{"compound": "CdGeTi₂O₆", "space_group": "#146", "method": "r²SCANh", "calculated band gap [eV]": 2.28}
{"compound": "SnCdZnO₃", "space_group": "#156", "method": "DFT-PBEsol", "calculated band gap [eV]": 0.00}
{"compound": "Mg₃SSe₂", "space_group": "#156", "system": "-1.5% [112̄0] uniaxial strain", "method": "DFT (r2SCAN)", "calculated band gap [eV]": 3.21}
{"compound": "CaZrB4C4", "space_group": "P4/m", "method": "DFT-PBEsol", "calculated band gap [eV]": 0.00}
{"compound": "sodium nitrite", "space_group": "#44", "system": "-1.6% [001] uniaxial strain", "method": "HSE06@PBE", "calculated band gap [eV]": 4.41, "experiment": "unstrained NaNO2 (Imm2): optical gap 3.22 eV (77 K, optical absorption onset)"}
{"compound": "MoSeTe", "space_group": "#186", "system": "(0001)-plane biaxial strain: +1%", "method": "PBE+D3(BJ)", "calculated band gap [eV]": 0.53}
{"compound": "NaBaZrBiO₆", "space_group": "#216", "system": "(001)-plane biaxial strain: +2.4%", "method": "HSE06@PBE", "calculated band gap [eV]": 2.41}
{"compound": "Pt₅InP", "space_group": "#123", "system": "(110)-plane biaxial strain: +1%", "method": "DFT-PBE", "calculated band gap [eV]": 0.00}
{"compound": "Sn₂PbSeTe₂", "space_group": "#164", "method": "DFT-PBE", "remark": "doubtful: the gap is so narrow that the bands may be crossed or inverted", "calculated band gap [eV]": 0.13}
{"compound": "GaAlAsSb", "space_group": "R3m", "method": "revTPSS", "calculated band gap [eV]": 0.00}
{"compound": "SnPbSSe", "space_group": "Pm", "system": "-2.25% uniaxial strain along [010]", "method": "DFT (LDA)", "calculated band gap [eV]": 0.27}
{"compound": "B1 indium mononitride", "method": "DFT (r2SCAN)", "calculated band gap [eV]": 0.25, "experiment": "InN (phase not stated): band gap 0.7 eV (approximate, revised value)"}
{"compound": "aluminium nitride", "space_group": "#216", "method": "GW (G₀W₀@PBE)", "calculated band gap [eV]": 4.71, "experiment": "band gap 5.4 eV (zincblende, 0 K)"}
{"compound": "GaB₂N₂As", "space_group": "#8", "method": "PBE0@PBE", "calculated band gap [eV]": 1.65}
{"compound": "ordered Hf₀.₅Ti₀.₅O₂", "space_group": "#119", "system": "pressurized to 5 GPa", "method": "DFT-PBE", "calculated band gap [eV]": 2.23, "experiment": "Hf0.5Ti0.5O2 (orthorhombic, Pbcn): optical gap 3.42 eV (film, as deposited, indirect allowed transition, XPS Hf:Ti 0.48:0.52, optical absorption)"}
{"compound": "1T-zirconium(IV) selenide", "method": "GW (G₀W₀@PBE)", "calculated band gap [eV]": 0.87, "experiment": "band gap 1.2 eV"}
{"compound": "FeCo", "space_group": "#221", "system": "in the unit cell of TiCo", "method": "PBE+SOC", "calculated band gap [eV]": 0.00, "experiment": "unstrained FeCo (phase not stated): band gap 0 eV (metallic, no gap)"}
{"compound": "W₂MoSi₆", "space_group": "#21", "system": "pressurized to 4 GPa", "method": "WC", "calculated band gap [eV]": 0.00}
{"compound": "In₂Hf₂O₇", "space_group": "#227", "system": "pressurized to 6 GPa", "method": "DFT-PBEsol", "calculated band gap [eV]": 0.26}
{"compound": "4H-carborundum", "system": "+1% [0001] uniaxial strain", "method": "GW (G₀W₀@PBE)", "calculated band gap [eV]": 2.99, "experiment": "unstrained SiC (4H, P63mc): band gap 3.1 eV (298 K)"}
{"compound": "LaTaN₂O", "space_group": "#69", "system": "-2% [010] uniaxial strain", "method": "HSE06@PBE", "calculated band gap [eV]": 1.94, "experiment": "unstrained LaTaN2O (C2/m): band gap 1.99 eV (powder, diffuse reflectance)"}
{"compound": "Pt₃Pd₃GeSi₂", "space_group": "#189", "system": "+3.6% (0001) biaxial strain, out-of-plane dimension fixed", "method": "DFT-PBEsol", "calculated band gap [eV]": 0.00}
{"compound": "LuAl₃O₆", "space_group": "#146", "method": "DFT-PBEsol", "calculated band gap [eV]": 5.16}
{"compound": "HfSnTe4", "space_group": "P-3m1", "method": "DFT (LDA)", "calculated band gap [eV]": 0.00}
{"compound": "Ti₃Hf₂C₂N₃", "space_group": "#44", "method": "DFT-PBEsol", "calculated band gap [eV]": 0.00}
{"compound": "HgZn₂In", "space_group": "#216", "method": "DFT (LDA)", "calculated band gap [eV]": 0.00}
{"compound": "LiBiCl₆", "space_group": "#148", "system": "+2% [0001] uniaxial strain", "method": "DFT (r2SCAN)", "calculated band gap [eV]": 1.00}
{"compound": "InGaSSe", "space_group": "#6", "system": "+0.75% [100] uniaxial strain", "method": "PBE+D3(BJ)", "calculated band gap [eV]": 0.65}
{"compound": "TiWO₅", "space_group": "#38", "system": "+4.5% [001] uniaxial strain", "method": "DFT (r2SCAN)", "calculated band gap [eV]": 0.00}
{"compound": "ordered CdS₀.₅Se₀.₅", "space_group": "#26", "system": "Pmc21 site ordering, fraction of unlike pairs = 25%", "method": "HSEsol", "calculated band gap [eV]": 1.48}
{"compound": "ZrVTa₂Ti₂C₆", "space_group": "#156", "method": "LDA (VWN)", "calculated band gap [eV]": 0.00}
{"compound": "cubic antiperovskite La₃AlN", "system": "pressurized to 1 GPa", "method": "PBE+D3", "calculated band gap [eV]": 0.00}